First-principles data

## Sc2Zr2Co2In5 (10-1) surface [#10]
r²SCAN results
WF: 4.44 eV

## Tb2Mg [#139]
r²SCAN results
second-highest principal plasma energy divided by the highest: 1
integrated solar absorptance A_sol of an optically flat surface: 41 %
luminous transmittance in daylight (10 nm film): 22 %
−ε_1/ε_2 at 350 nm: 0.51
reflectivity at 350 nm: 50 %
reflectance contrast between polarisations at 350 nm: 13 points

## zinc diselenide (ZnSe2) [#113], temperature: 300
r²SCAN+rVV10 results
r2SCAN Boltzmann-transport lattice thermal conductivity κ_l along the best-conducting direction at room temperature: 4.85 W m⁻¹ K⁻¹
average lattice thermal conductivity κ_L at room temperature without isotope scattering (Boltzmann transport equation, r2SCAN): 3.83 W m⁻¹ K⁻¹
τ_4ph⁻¹/τ_tot⁻¹ for heat-carrying modes (r2SCAN-BTE, T = 300 K): 11.8 %
cutoff MFP giving half of the total lattice thermal conductivity at room temperature by the BTE with the r2SCAN meta-GGA: 58.2 nm
lattice thermal conductivity along the a axis at room temperature from the Boltzmann transport equation with r2SCAN: 4.85 W m⁻¹ K⁻¹
lattice contribution to the thermal conductivity along b at room temperature (Boltzmann transport, r2SCAN meta-GGA): 4.85 W m⁻¹ K⁻¹

## TlHfTe2 [#166]
r²SCAN results
mass density: 8.35 g/cm³
E_compound − E_competing phases: 62 meV atom⁻¹
crystal binding energy relative to isolated atoms: 3.94 eV per atom
density of states at the Fermi level: 0.66 per eV per atom

## La2N [#166]
r²SCAN, for the best-conducting or the mean polarisation results
remark: above a zero of ε1 at 2.61 eV that is too damped to count
lowest plasmon energy for the electric field along the most conductive direction or averaged over directions: 11.17 eV

## HgCd2S3 [#44], temperature: 300, mass of: Hg, mass: 112.4
Boltzmann equation in the hybrid HSE06, with Hg's mass set to 112.4 results
direction-averaged lattice thermal conductivity κ_lat at room temperature from the HSE06 phonon BTE with one element's atomic mass altered: 4.87 W m⁻¹ K⁻¹
lattice thermal conductivity along the most conductive direction at room temperature from the Boltzmann transport equation (HSE06, atomic mass of one element changed): 4.98 W m⁻¹ K⁻¹
smallest eigenvalue of κ_lat (HSE06, phonon BTE, T = 300 K, one element's mass altered): 4.68 W m⁻¹ K⁻¹
lattice thermal conductivity anisotropy ratio κ_max/κ_min at room temperature (BTE, HSE06, one element's mass changed): 1.06
HSE06-BTE mean phonon thermal conductivity κ_ph at room temperature with no isotope disorder and the mass of one element substituted: 4.94 W m⁻¹ K⁻¹
average phonon linewidth-to-frequency ratio at room temperature from the HSE06 Boltzmann transport equation with the mass of one element altered: 1.81 %

## koutekite (Cu5As2)
r²SCAN+rVV10 results
cell volume per atom: 13.2 Å³/atom
experiment: volume 13.57 Å³/atom (diffraction)

## Y4NiS3 [#13]
r²SCAN results
electrical resistivity of a square nanowire 8 nm wide at room temperature (r2SCAN, with any SOC correction): 110.9 μΩ-cm
Drude scattering time τ at room temperature: 14.2 fs
phonon contribution to the resistivity at 77 K from Ziman's formula with the r2SCAN functional and any spin-orbit coupling (SOC) correction: 16.04 μΩ-cm
unscreened plasma frequency ω_p from the r²SCAN functional: 1.93 eV
temperature coefficient of the phonon-limited resistivity at room temperature (r2SCAN, with any spin-orbit correction): 0.357 % per K
resistivity anisotropy ρ_max/ρ_min (r2SCAN, with any spin-orbit correction): 1.67